Simulation summary

PbSrHfSnO6 (P4/mmm) | PBE | average volume per atom: 14.2 Å³/atom
Heusler LiAg2In | PBE | average volume per atom: 18.4 Å³/atom; vs measured: volume = 17.72 Å³/atom (diffraction)
Mn6RuPdN2 (P4/mmm), (001) biaxial strain, ε = +1.5% | PBE (remark: doubtful) | lattice parameter a: 3.937 angstrom | unit-cell parameter c: 7.711 angstrom | theoretical density: 7.854 g/cm³ | mean NN distance: 2.103 angstrom | minimum first-shell coordination distance d_min of Mn: 1.924 angstrom | longest Mn bond length in the first coordination shell: 1.974 angstrom
CdGeSe2 (P4mm) | LDA | average volume per atom: 21.5 Å³/atom
La2NiHfO6 (P4/mmm) | PBEsol | lattice parameter a: 3.988 angstrom | unit-cell parameter c: 7.913 angstrom | theoretical density: 8.061 g/cm³ | mean NN distance: 2.096 angstrom
AlCu (R-3m) | PBE | lattice parameter a: 2.783 angstrom | unit-cell parameter c: 12.36 angstrom | theoretical density: 5.443 g/cm³ | mean NN distance: 2.612 angstrom; vs measured: AlCu (η, C2/m): density = 5.31 g/cm³
CdHgSTe (P3m1), (0001) biaxial strain, ε = -0.8% | r2SCAN | ΔE vs. the undeformed cell: 1.037 meV/atom | average in-plane normal stress (+ tensile, − compressive): -0.615 GPa
hexagonal diamond silicon, (10-10) biaxial strain, ε = +0.5% | PBEsol (remark: doubtful: the gap is so narrow that the bands may be inverted) | electron effective mass m*: 0.27 m0; vs measured: unstrained Si (phase not stated): electron mass = 0.19 m_e (lowest value of the anisotropic mass)
wurtzite indium phosphide (P63mc) | HSE06 | calculated E_g (direct): 1.318 eV; vs measured: InP (P63mc): band gap = 1.42 eV (nanostructure, 300 K, photoluminescence)
TaSiC2 (P63mc) | PBEsol | lattice parameter a: 3.190 angstrom | unit-cell parameter c: 11.05 angstrom | theoretical density: 7.948 g/cm³ | mean NN distance: 1.956 angstrom
zinc selenide | PBEsol | optical anisotropy Δn (n_e − n_o): 0.000
Al3B5N8 (C2) | PBE | electron effective mass m*: 1.07 m0
double perovskite strontium nickel molybdate (I4/m), uniaxially strained by +3% along [100], zero transverse strain | PBEsol (remark: doubtful) | electron effective mass m*: 0.66 m0
potassium cobalt fluoride (P4/mmm), uniaxially strained by +1.6% along [110], zero transverse strain | PBEsol | mean NN distance: 2.182 angstrom | minimum first-shell coordination distance d_min of F: 2.017 angstrom | longest F bond length in the first coordination shell: 2.029 angstrom
Ag2InSn (P-6m2) | PBE | density of states within about 0.2 eV of the Fermi energy: 0.398 states/eV per atom
Sr2HfFeO6 (Fm-3m), (001) biaxial strain, ε = +1.6% | SevenNet-0 (machine-learned potential) | average volume per atom: 13.2 Å³/atom
lead selenide, two-dimensional structure | PBEsol | mean NN distance: 2.788 angstrom | distance between the outermost atomic planes: 2.837 angstrom | lattice parameter a: 4.320 angstrom | average nearest-neighbor distance at the 5-coordinate Pb site: 3.002 angstrom
spinel tin nitride | PET-MAD-S 1.6 (machine-learned potential) | average volume per atom: 13.2 Å³/atom
copper(II) chloride (Pnnm) | rev-vdW-DF2 | magnetic moment: 0.30 Bohr magnetons per atom
ZrTiPd2Si4 (Pm), (100) biaxial strain, ε = +1% | vdW-DF-C09 | density of states within about 0.2 eV of the Fermi energy: 0.307 states/eV per atom
CaHgSn2 (P4/mmm) | PBE | average volume per atom: 26.5 Å³/atom
AuInSi (I4mm) | revPBE | density of states within about 0.2 eV of the Fermi energy: 0.420 states/eV per atom | average v_F: 10.31 10⁵ m/s
CoAgSn2 (P-3m1) | PBEsol | density of states within about 0.2 eV of the Fermi energy: 0.646 states/eV per atom | average v_F: 5.364 10⁵ m/s
SiGe (I-4m2) | PBEsol (remark: without LO-TO splitting) | highest Γ-point phonon frequency: 471 1/cm; vs measured: Si0.5Ge0.5 (diamond-type random alloy, Fd-3m): highest zone-centre phonon = 490 cm⁻¹ (film, 300 K, Raman scattering)